{"formula": "monoclinic InSc2BN4", "sg": "#8", "xc": "DFT-PBE", "calculated band gap [eV]": 0.90}
{"formula": "WMoS2Se2", "sg": "Cm", "case": "sheet, 3 layers", "xc": "DFT-r2SCAN", "calculated band gap [eV]": 1.14, "measured": "WMoS2Se2 (alloy, P63/mmc): optical gap = 1.74 eV (nanostructure, UV-Vis absorbance)"}
{"formula": "monoclinic ordered Hf0.5Zr0.5O2", "sg": "#11", "xc": "DFT (LDA)", "calculated band gap [eV]": 4.19}
{"formula": "monoclinic CdP4(010) surface", "sg": "#14", "case": "7.7 Å film", "xc": "DFT-PBEsol", "remark": "doubtful: the cells may differ in a second way, such as a distortion that only some of them made, so their differences needn't come from the stated change", "calculated band gap [eV]": 0.37, "measured": "bulk CdP4 (P21/c): band gap = 0.91 eV"}